Computed values

[PBEsol] copper indium diselenide [C2/m, No. 12]: bulk modulus = 70 GPa [experiment: CuInSe2 (I-42d): bulk modulus 72 GPa (X-ray diffraction in a diamond anvil cell)]
[PBEsol] Co3Si [P63/mmc, No. 194], uniaxial [1-100] strain of -1.5%: average DOS within approximately ±0.2 eV of the Fermi level = 1.103 states/eV per atom, energy relative to the unstrained structure = 2.772 meV per atom, uniaxial normal stress (compression negative) = -5.958 GPa
[MACE-MPA-0 (machine-learned potential)] In8N3As4Sb [P3m1, No. 156]: bulk modulus = 61 GPa
[MACE-MPA-0+D3(BJ) (machine-learned potential)] SrAl2SnO6 [P-3m1, No. 164]: bulk modulus = 153 GPa
[EV93] silicon carbide [P3m1, No. 156], uniaxial [1-100] strain of +2%: hole conductivity effective mass (directional harmonic mean) = 0.659 m_0, median optical transition energy = 7.495 eV [experiment: unstrained SiC (alpha, wurtzite, P63mc): hole mass 1 m_e (300 K)]
[r²SCAN] Fe9Al2In [P-3m1, No. 164]: total magnetic moment per atom = 1.84 Bohr magnetons per atom
[GW (G0W0 from r2SCAN)] Cd6S2SeTe3 [Cm, No. 8], under biaxial strain of -1% in the (001) plane: calculated electronic band gap = 1.26 eV
[MGGAC] Pt4NiHg [P4/mmm]: average DOS within approximately ±0.2 eV of the Fermi level = 0.559 states/eV per atom, max. atomic spin moment m_s = 1.068 μ_B